Simulation summary

monoclinic Co3Sn2 [No. 12], point defect Sb_Sn (6-fold site), 1 in every 12 substituted; r2SCAN; unit cell dimension a 9.207 Å; unit cell dimension b 5.312 Å; lattice parameter c 7.151 Å; mean distance between the dopant and its 6 nearest neighbours 2.662 Å; volume change per atom 0.206 %
orthorhombic ordered In0.75Al0.25N [No. 31], point defect In_Al (q = 0), relative to the pure elements, supercell of 32 atoms; LDA (remark: doubtful: it includes the strain energy of another functional's geometry); formation energy 2.5 eV
herzenbergite (stannous sulfide), point defect Be_Sn, 1 in every 16 substituted; B1WC; theoretical largest spacing between adjacent energy levels near the Fermi level 1.628 eV; theoretical occupied-unoccupied gap 1.628 eV [lab value: undoped SnS (Pnma): band gap = 1.1 eV]
CrWN2 [Cm], In substituting for Cr, 1 in 8; PBEsol; unit cell dimension a 4.965 Å; unit cell dimension b 2.881 Å; lattice parameter c 5.597 Å; mean distance between the dopant and its 6 nearest neighbours 2.201 Å; volume change per atom 3.301 %
Pb2FeTaO6 [I4/m]; PBEsol (remark: not the ground state); frequency of the lowest Γ-point optical mode (negative values denote imaginary frequencies) -69.81 cm⁻¹
trigonal La6RhSb2 [No. 157], point defect N_i (q = 0), supercell of 27 atoms; HSE06; density of states within about 0.4 eV of the Fermi energy 0.828 states/eV per atom
hexagonal AuC2CuV4 [No. 187], point defect Vac_V (q = 0) (site 2 of 2), supercell of 32 atoms; LDA; density of states within about 0.4 eV of the Fermi energy 0.765 states/eV per atom
tetragonal O4Sn2Ti [No. 135]; PBEsol; unit cell dimension a 8.472 Å; lattice parameter c 5.910 Å [lab value: a = 8.492, c = 5.923 Å (X-ray diffraction)]
rhombohedral ordered InTe0.5S0.5 [No. 160], two-dimensional structure, 1-layer-thick film; rVV10; formation energy from the elements -0.3 eV per atom
tetragonal Cu2HfIn2Ni2Ti [No. 115]; r2SCAN; density of states within about 0.4 eV of the Fermi energy 0.456 states/eV per atom
Rh2PtIn [I4/mmm], Zn substituting for In, 1 in 8; PBEsol; substitutional energy 0.2 eV
B1 indium monophosphide; LDA (VWN) (remark: doubtful); density of states within about 0.4 eV of the Fermi energy 0.427 states/eV per atom
orthorhombic ordered PbSe0.5Te0.5 [No. 59], (100) surface plane, film 4.4 angstroms in thickness; r2SCAN; specific surface energy 0.2 J/m^2
triclinic FSeTe [No. 2]; HSE06+D3(BJ); atomic volume 21 A^3/atom
TiCl3 [C2/c]; HSE06+D3(BJ); largest on-site spin moment 0.853 μ_B
Sc2BiO [P4/nmm]; r2SCAN; density of states within about 0.4 eV of the Fermi energy 0.443 states/eV per atom
rhombohedral BNbSe [No. 166], point defect V_B (q = 0), relative to the pure elements, supercell of 24 atoms; rev-vdW-DF2; formation energy 2.4 eV
tetragonal Al5IrNiRu3 [No. 99], point defect Pt_Ni, 1 in every 4 substituted; HSE06; density of states within about 0.4 eV of the Fermi energy 0.290 states/eV per atom
NbRuP [Pnma]; WC (remark: doubtful: it includes the strain energy of another functional's geometry); formation energy from the elements -0.9 eV per atom
fergusonite yttrium orthoniobate [No. 15], point defect Lu_Y, 1 in every 4 substituted; HSE06; theoretical largest spacing between adjacent energy levels near the Fermi level 5.229 eV; theoretical occupied-unoccupied gap 5.229 eV [lab value: YNbO4 (C2/c): optical gap = 4.4 eV (at an unstated temperature, from Tauc plots of transmittance, on a single crystal)]
CaNi4O8 [R-3m], Cl substituting for O (site 1 of 2), 1 in 16; PBEsol (remark: doubtful: the moment doesn't fit the electron count, so bands are partly filled on this k-mesh); density of states within about 0.4 eV of the Fermi energy 0.502 states/eV per atom; DOS spin polarization near EF 46.69 %; net spin magnetisation per cell 4.874 μ_B; largest on-site spin moment 1.245 μ_B
hexagonal Pb3TeZr5 [No. 193], point defect Hf_Zr (8-fold site), 1 in every 20 substituted; SOGGA11 (remark: doubtful: it includes the strain energy of another functional's geometry); substitutional energy 0.4 eV
CuAgIn4Sb2Se4 [C222]; PET-MAD-S 1.6 (machine-learned potential); Debye temperature (elastic) 186.6 K
A15 V3Si [Pm-3n]; WC; theoretical VBM–CBM gap 0.0 eV [lab value: band gap = 0 eV (a metal, no gap)]